First-principles data

Task: estimate the hybrid DFT (HSE06) result for Co₂Ni₃Pt₅Cu₆ [P1] (P1 order with 59% unlike pairs).
Answer: magnetic moment per atom 0.5 Bohr magnetons per atom

Q: What does r2SCAN-L give for CuAs₂PtO₆ [R3]?
A: The magnetic moment per atom is 0.1 Bohr magnetons per atom.

Q: What does TASK give for Fe4Ga3Si [Im-3m]?
A: The magnetic moment per atom is 1.1 Bohr magnetons per atom.

Q: What does DFT (PBEsol) give for MoBr3 [Pm-3m] (remark: not the ground state; doubtful)?
A: The magnetic moment per atom is 0.7 Bohr magnetons per atom.

Task: estimate the SCAN result for Co₄NiCu [P3m1].
Answer: magnetic moment per atom 1.3 Bohr magnetons per atom

Q: What does DFT (r2SCAN) give for B2 AlFe (remark: doubtful: it relaxed to a cell whose proportions differ from the given one's by over 8%)?
A: The magnetic moment per atom is 1.0 Bohr magnetons per atom.

Q: What does mBEEF give for Ba₃IrO₆ [C2/m]?
A: The magnetic moment per atom is 0.3 Bohr magnetons per atom.

Task: estimate the hybrid DFT (HSE06) result for Zr₈Ir₅RhMn₂ [Cm].
Answer: magnetic moment per atom 0.4 Bohr magnetons per atom

Q: What does PBEsol+SOC give for MnPtCu₂ [P4/mmm] (at 7.5 GPa)?
A: The magnetic moment per atom is 1.1 Bohr magnetons per atom.

Q: What does DFT (PBEsol) give for MnRuRhGe [F4̄3m] (-3% biaxial strain in the (001) plane, other dimensions held)?
A: The magnetic moment per atom is 1.0 Bohr magnetons per atom.

Q: What does r2SCAN+rVV10 give for Fe₃Al₄ [I4/mmm]?
A: The magnetic moment per atom is 0.8 Bohr magnetons per atom.

Q: What does DFT (PBEsol) give for CsRbNiBr₅ [Imm2] (on the lattice of CsRbNiCl5)?
A: The magnetic moment per atom is 0.1 Bohr magnetons per atom.

Task: estimate the DFT (r2SCAN) result for VNbO4 [P-4m2].
Answer: magnetic moment per atom 0.3 Bohr magnetons per atom

Task: estimate the hybrid DFT (HSE06) result for FeCuAs₂O₆ [R3] (remark: doubtful).
Answer: magnetic moment per atom 0.3 Bohr magnetons per atom

Q: What does DFT (LDA) give for IrNi₆Au [P4/mmm]?
A: The magnetic moment per atom is 0.2 Bohr magnetons per atom.

Task: estimate the DFT (LDA) result for CrFe₂Rh [I4/mmm] (remark: doubtful).
Answer: magnetic moment per atom 0.4 Bohr magnetons per atom

Task: estimate the vdW-DF2 result for FeV₂TeSe₅ [Cm].
Answer: magnetic moment per atom 0.2 Bohr magnetons per atom

Task: estimate the HSE12 result for Fe₁₄AlGa [Cmmm].
Answer: magnetic moment per atom 2.4 Bohr magnetons per atom

Q: What does DFT (r2SCAN) give for MgMn₂SSe₂ [Imm2] (on the lattice of MgZn2SSe2)?
A: The magnetic moment per atom is 1.7 Bohr magnetons per atom.

Q: What does hybrid DFT (HSE06) give for Fe3Ni7 [C2/m]?
A: The magnetic moment per atom is 1.5 Bohr magnetons per atom.
In experiments on Fe0.3Ni0.7 (alloy, Fm-3m), the saturation moment per atom is 1.26 μB (magnetisation).

Q: What does HISS give for Co [Fm-3m] (-3% uniaxial strain along [001])?
A: The magnetic moment per atom is 1.8 Bohr magnetons per atom.
Measurements on unstrained Co (close-packed cubic, Fm-3m) find a saturation moment per atom of 1.7 μB.

Q: What does DFT (PBEsol) give for Ce₂Ag₂O₂TeS [Imma]?
A: The magnetic moment per atom is 0.2 Bohr magnetons per atom.

Q: What does hybrid DFT (HSE06) give for BaCoO2 [Cmme] (+1.5% biaxial strain in the (010) plane)?
A: The magnetic moment per atom is 0.0 Bohr magnetons per atom.

Q: What does r2SCAN+D3(BJ) give for C4H12Br4CuN2 [C2/c] (at 12 GPa)?
A: The magnetic moment per atom is 0.0 Bohr magnetons per atom.

Q: What does WC give for Fe₉Al₈In₄ [P1]?
A: The magnetic moment per atom is 0.7 Bohr magnetons per atom.

Task: estimate the DFT (LDA) result for CrFeIr₂ [Pmmm] (+3% biaxial strain in the (001) plane, other dimensions held).
Answer: magnetic moment per atom 0.5 Bohr magnetons per atom

Q: What does DFT (LDA) give for Mn₂CuCd [F4̄3m]?
A: The magnetic moment per atom is 0.1 Bohr magnetons per atom.

Task: estimate the hybrid DFT (HSE06) result for MnS₂ [P6₃mc] (spins 90° spiral).
Answer: magnetic moment per atom 0.0 Bohr magnetons per atom

Q: What does HISS give for MoAgCl₆ [R3̄] (+2% uniaxial strain along [1-100])?
A: The magnetic moment per atom is 0.1 Bohr magnetons per atom.

Task: estimate the DFT (r2SCAN) result for MnRhCoAl [F4̄3m].
Answer: magnetic moment per atom 1.1 Bohr magnetons per atom

Q: What does HLE17 give for Ca₂LaRuO₆ [P1̄]?
A: The magnetic moment per atom is 0.3 Bohr magnetons per atom.

Task: estimate the DFT (r2SCAN) result for Ba₂NiAs₂ [I4/mmm].
Answer: magnetic moment per atom 0.4 Bohr magnetons per atom